DFT results

1. Ra2ZrTiO6 (space group Amm2): r²SCANh calculated Eg^dir 4.49 eV, density 7.84 g cm⁻³, decomposition energy (negative if stable) -2 meV/atom
2. B6 Ta1 V1 Y1 (space group P6mm, No. 183): PBE average volume per atom 9.5 Å³ per atom
3. CdHfO3 (space group R3c): r²SCAN ΔEf -2.77 eV per atom
4. Mn1 O6 Pb2 Re1 (space group R3m, No. 160): r²SCAN+rVV10 ΔEf -1.64 eV per atom
5. cubic Laves phase EuPt2: r²SCAN average volume per atom 19.4 Å³ per atom [observed: volume 19.25 Å³/atom (diffraction)]
6. Ba1 Fe1 I4 (space group P2_1/m, No. 11): r²SCAN net spin moment 0.00 Bohr magnetons per atom
7. Fe1 Se4 V2 (space group Cm, No. 8): r²SCAN average volume per atom 19.2 Å³ per atom
8. Hg1 P1 Rb1 (space group P6_3/mmc, No. 194): HSEsol ΔEf -0.34 eV per atom